Q: What does PBE give for Ni<sub>2</sub>AlO<sub>4</sub> in Fd-3m, No. 227?
A: The electronic DOS in a window of about ±0.4 eV centered on the Fermi energy is 0.489 states/eV per atom, the spin polarization P close to the Fermi level is 80.31 % and the max. atomic spin moment m<sub>s</sub> is 1.205 μB.

Task: estimate the PBEsol result for CoPt<sub>2</sub>Ni<sub>3</sub> in Cm, No. 8 (+1.6% isotropic strain within the (100) plane).
Answer: distance from platinum to the furthest atom in its first coordination sphere 2.703 Å and (100) out-of-plane strain -1.986 %

Task: estimate the CHGNet 0.3.0 (machine-learned potential) result for Ba<sub>2</sub>ZrVS<sub>6</sub> in P-3m1, No. 164.
Answer: mean atomic volume 25.0 Å³ per atom

Task: estimate the PBE result for Pb<sub>2</sub>GeS<sub>3</sub> in P-3m1, No. 164 (+1.2% isotropic strain within the (0001) plane).
Answer: mean atomic volume 24.9 Å³ per atom

Measurements on CuGaO2 (rhombohedral delafossite, R-3m) find a highest zone-centre phonon of 729 cm⁻¹ (Raman spectroscopy).
Task: estimate the SevenNet-l3i5 (machine-learned potential) result for CuGaO2 in P3m1 (remark: without LO-TO splitting).
Answer: top zone-centre optical mode 614 cm⁻¹

When Sn (I41/amd) is measured, the volume is 27.05 Å³/atom (diffraction).
Task: estimate the GFN1-xTB (tight binding) result for BC8 Sn.
Answer: mean atomic volume 30.0 Å³ per atom

Task: estimate the rev-vdW-DF2 result for Sr<sub>2</sub>TiSnO<sub>6</sub> in I4/m, No. 87.
Answer: electron effective mass 0.56 m_e

Q: What does PBEsol give for Hf<sub>2</sub>CN in R-3m, No. 166 (-2% isotropic strain within the (0001) plane) (remark: doubtful)?
A: The total energy per atom referenced to zero strain is 17.62 meV atom⁻¹.

Task: estimate the r²SCAN result for WFe2Al in Fm-3m (remark: not the ground state).
Answer: formation energy from the elements -0.03 eV per atom

Q: What does PBE give for Fe<sub>4</sub>CoPtNi<sub>4</sub> in Pm, No. 6 (+4.5% isotropic strain within the (001) plane)?
A: The mean atomic volume is 12.5 Å³ per atom.

Q: What does PBE give for W<sub>3</sub>Zr<sub>2</sub>Si<sub>4</sub> in C2/m, No. 12?
A: The electronic DOS in a window of about ±0.2 eV centered on the Fermi energy is 0.568 states/eV per atom.

Q: What does PET-MAD-S 1.6 (machine-learned potential) give for YAgZnP<sub>2</sub> in P3m1, No. 156 (constrained to the LaAgZnP<sub>2</sub> lattice)?
A: The arithmetic mean of the Voigt and Reuss shear moduli is 31.68 GPa, the E<sub>VRH</sub> is 81.49 GPa, the elastic stiffness c11 is 115.3 GPa, the elastic stiffness c12 is 37.73 GPa, the elastic stiffness c13 is 37.12 GPa and the elastic stiffness c33 is 117.2 GPa.